First-principles data

ordered In0.5Al0.5P in Pmm2 by HSE06 hybrid DFT => calculated energy band gap 2.19 eV; vs measured: In0.5Al0.5P (alloy, F-43m): smallest direct gap = 2.69 eV (film, 5 K)
Ca4AuGa in P4/mmm by WC => calculated energy band gap 0.00 eV
ScNiAl2 in Cmcm by r2SCAN meta-GGA => calculated energy band gap 0.00 eV
VCl2 in C2/m, shear strain of +4.5% between the [010] and [001] directions by r2SCAN+D3(BJ)-ATM => calculated energy band gap 2.36 eV
half-Heusler HfPtGe, under uniaxial strain of +3.6% in the [001] direction by HSE06 hybrid DFT => calculated energy band gap 1.36 eV
W3S8O in Cmmm, at 6 GPa by HSE06 hybrid DFT => calculated energy band gap 0.00 eV
ordered Mg0.5Zn0.5O in P63mc, at a pressure of 9 GPa by GLLB-SC => calculated energy band gap 4.07 eV; vs measured: Mg0.5Zn0.5O (alloy): band gap = 4.5 eV (film, metastable solid solution)
P2O2Te in I4/mmm by r2SCAN+D3(BJ)-ATM => calculated energy band gap 0.00 eV
P2Se in P21/m by HSE06+D3(BJ) => calculated energy band gap 0.52 eV
MgCd3Te4 in P3m1 by HSE06 hybrid DFT => calculated energy band gap 1.83 eV
CsKWO2F4 in Cm, (001) in-plane biaxial strain of +3%, no out-of-plane cell relaxation by RS-DDH => calculated energy band gap 7.09 eV
Zn2Pb2BiAsSb2 in P1 by HSE06 hybrid DFT => calculated energy band gap 0.00 eV